First-principles data

LaYO3 [P-3m1] by MACE-MPA-0 (machine-learned potential) → ΔH_f -3.60 eV/atom
tetragonal TiZrCaSrO6 [P-42c, #112], +2% [001] uniaxial strain, lateral dimensions fixed by PET-OMAD-S (machine-learned potential) → E_strained − E_unstrained 5.156 meV per atom, σ (uniaxial, tension positive) 6.462 GPa
rhombohedral Co3RuSi8 [R-3m, #166], under biaxial strain of +2.4% in the (0001) plane by revTPSS → density of electronic states g(E) within roughly 0.4 eV on either side of the Fermi level 0.399 states/eV per atom
orthorhombic SnNiCe [Pnma, #62], initial space group Pna21 by PET-OMat-S (machine-learned potential) → atomic volume 21.4 Å3/atom [experiment: volume = 21.77 Å³/atom (diffraction)]
rhombohedral Ta3Zr2N5 [R-3m, #166] by r2SCAN+SOC (remark: doubtful) → density of electronic states g(E) within roughly 0.2 eV on either side of the Fermi level 0.415 states/eV per atom
orthorhombic Ti3NbSi4 [Pmmm, #47] by LAK (remark: doubtful: it includes the strain energy of another functional's geometry) → ΔH_f -0.38 eV/atom
CuPt-ordered Ga2PAs, (11-20)-plane biaxial strain: +1.5%, cell clamped out of plane by GGA-PBE → calculated direct band gap 0.386 eV [experiment: GaP0.5As0.5 (alloy, F-43m): smallest direct gap = 2.04 eV (polycrystal, 1e+17 carriers per cm³, 300 K, electroreflectance)]
tetragonal Co2Fe2N [P4/mmm, #123] by MACE-MPA-0 (machine-learned potential) → elastic stiffness coefficient c44 91.85 GPa, ν_VRH 0.302, polycrystalline longitudinal elastic wave velocity v_l 6.633 km/s, polycrystalline shear wave velocity 3.531 km/s, Debye temperature from elastic constants 536.2 K
zinc-blende GaP [F-43m] by DFT-LDA → CBM effective mass 0.31 m_e [experiment: electron mass = 0.25 m_e (n-type, cyclotron mass, B along [100], pulsed-field cyclotron resonance)]
Ta4CN3 [Cmmm] by DFT-LDA → density of electronic states g(E) within roughly 0.2 eV on either side of the Fermi level 0.334 states/eV per atom
KScNb2O6 [I-42m] by MACE-MPA-0 (machine-learned potential) (remark: without LO-TO splitting) → ω_max(Γ) 642 cm⁻¹
orthorhombic lanthanum aluminate [Imma, #74], +1% axial strain in the [001] direction by GGA-PBEsol → a 5.334 Å, b-axis length 7.511 Å, unit-cell edge length c 5.416 Å, density 6.547 g/cm^3, avg. NN distance r_NN 2.013 Å, shortest La nearest-neighbour distance 2.458 Å [experiment: unstrained LaAlO3 (rhombohedral perovskite, R-3c): density = 6.51 g/cm³]
manganese phosphorus triselenide, isolated sheet by GGA-PBE (remark: not the ground state) → WF 4.92 eV
Cd2SSe [R3m] by HSE → calculated energy band gap 1.71 eV
monoclinic W4S5Se3 [Pm, #6], under biaxial strain of +1% in the (001) plane by r2SCAN+D3(BJ) → a 5.623 Å, b-axis length 3.249 Å, unit-cell edge length c 12.67 Å, density 8.128 g/cm^3, avg. NN distance r_NN 2.441 Å, shortest Se nearest-neighbour distance 2.528 Å
wurtzite zinc selenide [P63mc, #186], -0.8% axial strain in the [0001] direction by GGA-PBE → E_strained − E_unstrained 0.508 meV per atom, σ (uniaxial, tension positive) -0.800 GPa
orthorhombic AlCaLiAs2 [Pmmm, #47] by PET-OMat-S (machine-learned potential) → compression modulus 35 GPa
CuVO2S [P4/mmm] by GGA-PBE → atomic volume 13.2 Å3/atom
monoclinic Ti6ZrN7 [C2/m, #12] by r²SCAN → shortest Ti nearest-neighbour distance 2.056 Å, maximum first-shell bond length around titanium 2.209 Å
PbGeSSe [Pmm2] by PET-OMat-S (machine-learned potential) → atomic volume 26.7 Å3/atom
rhombohedral InCo8O13 [R-3, #148] by PBE+U → maximum spin magnetic moment on a single atom 2.880 Bohr magnetons
rhombohedral Bi2Sb2Se3Te3 [R3m, #160], under biaxial strain of -3% in the (0001) plane by PBE+D3(BJ) → E_strained − E_unstrained 13.82 meV per atom, mean in-plane stress σ_∥ (positive = tensile) -2.552 GPa
Cd2TeSe [P4/mmm] by rev-vdW-DF2 → elastic stiffness coefficient c13 33.03 GPa, elastic stiffness coefficient c33 101.6 GPa, elastic stiffness coefficient c44 19.75 GPa, ν_VRH 0.307, polycrystalline longitudinal elastic wave velocity v_l 3.597 km/s, polycrystalline shear wave velocity 1.898 km/s
trigonal MoAl2O6 [P-31m, #162] by GGA-PBEsol → Debye temperature from elastic constants 917.1 K